First-principles data

With r2SCAN+rVV10, we obtain for KCdGeAs₂ [P1̄, triclinic] a hole mass in the heaviest direction of 35.76 mₑ, a holes' distance to the next band at their edge of 0.43 eV, an electrons' least distance to the next band, among the states near their edge of 0.38 eV, a holes' least distance to the next band, among the states near their edge of 0.26 eV, a distance from the electrons' edge to the other spin's of 0.00 eV and a distance from the holes' edge to the other spin's of 0.00 eV. Calculations on Tl3IBr2 [Cmcm] with r2SCAN+rVV10 (remark: or more) yield a hole mass in the heaviest direction of 50 mₑ. Calculations on ZnP2 [I4122] with r2SCAN+rVV10 yield a hole mass in the heaviest direction of 0.36 mₑ, a holes' distance to the next band at their edge of 0.57 eV, an electrons' least distance to the next band, among the states near their edge of 1.54 eV, a holes' least distance to the next band, among the states near their edge of 0.43 eV and a mean mass of the heavier carrier of 0.30 mₑ. In the lab, ZnP2 (P21/c) shows a hole mass of 4.27 m_e (along a, exciton reflectivity and transmission spectra). With r2SCAN+rVV10, we obtain for SiTeSe [I2₁2₁2₁, orthorhombic] a hole mass in the heaviest direction of 1.82 mₑ, a holes' distance to the next band at their edge of 1.26 eV, an electrons' least distance to the next band, among the states near their edge of 0.48 eV and a holes' least distance to the next band, among the states near their edge of 0.84 eV. Calculations on antifluorite Rb₂Te [Fm3̄m, cubic] with r2SCAN+rVV10 yield a hole mass in the heaviest direction of 8.60 mₑ, a holes' distance to the next band at their edge of 0.00 eV, an electrons' least distance to the next band, among the states near their edge of 2.44 eV and a holes' least distance to the next band, among the states near their edge of 0.00 eV. With DFT (r2SCAN), we obtain for rock-salt BaO [Fm3̄m, cubic] a hole mass in the heaviest direction of 1.05 mₑ, a holes' distance to the next band at their edge of 0.23 eV, an electrons' least distance to the next band, among the states near their edge of 4.11 eV, a holes' least distance to the next band, among the states near their edge of 0.14 eV, a distance from the electrons' edge to the other spin's of 0.00 eV and a distance from the holes' edge to the other spin's of 0.00 eV. Calculations on CaSc₂O₄ (calcium scandium oxide) [Pnma, orthorhombic] with DFT (r2SCAN) yield a hole mass in the heaviest direction of 4.71 mₑ, a holes' distance to the next band at their edge of 0.10 eV, an electrons' least distance to the next band, among the states near their edge of 0.20 eV, a holes' least distance to the next band, among the states near their edge of 0.00 eV, a distance from the electrons' edge to the other spin's of 0.00 eV and a distance from the holes' edge to the other spin's of 0.00 eV. Calculations on Sc₃AsSe₂Br₂ [Immm, orthorhombic] with a calculation of effective masses (r2SCAN on HSE06+D3's structure, without spin-orbit coupling) (remark: or more) yield a hole mass in the heaviest direction of 50 mₑ. Calculations on K2ZrV2O8 [P-3] with DFT (r2SCAN) yield a hole mass in the heaviest direction of 12.17 mₑ, a holes' distance to the next band at their edge of 0.19 eV, an electrons' least distance to the next band, among the states near their edge of 0.00 eV and a holes' least distance to the next band, among the states near their edge of 0.00 eV. Calculations on LiTaO3 [R-3c] with r2SCAN+rVV10 yield a hole mass in the heaviest direction of 2.835 mₑ, a holes' distance to the next band at their edge of 0.17 eV and a complexity factor of the electrons of 8.0. Calculations on Rb₂PbHgBr₆ (rubidium lead mercury bromide) [Fm3̄m, cubic] with r2SCAN+rVV10 yield a hole mass in the heaviest direction of 0.44 mₑ, a holes' distance to the next band at their edge of 1.10 eV, an electrons' least distance to the next band, among the states near their edge of 3.64 eV, a holes' least distance to the next band, among the states near their edge of 1.00 eV, a distance from the electrons' edge to the other spin's of 0.00 eV and a distance from the holes' edge to the other spin's of 0.00 eV. Calculations on Li₈PtO₆ (lithium platinum oxide) [R3̄, rhombohedral] with DFT (r2SCAN) yield a hole mass in the heaviest direction of 3.10 mₑ, a holes' distance to the next band at their edge of 0.38 eV, an electrons' least distance to the next band, among the states near their edge of 0.21 eV and a holes' least distance to the next band, among the states near their edge of 0.16 eV.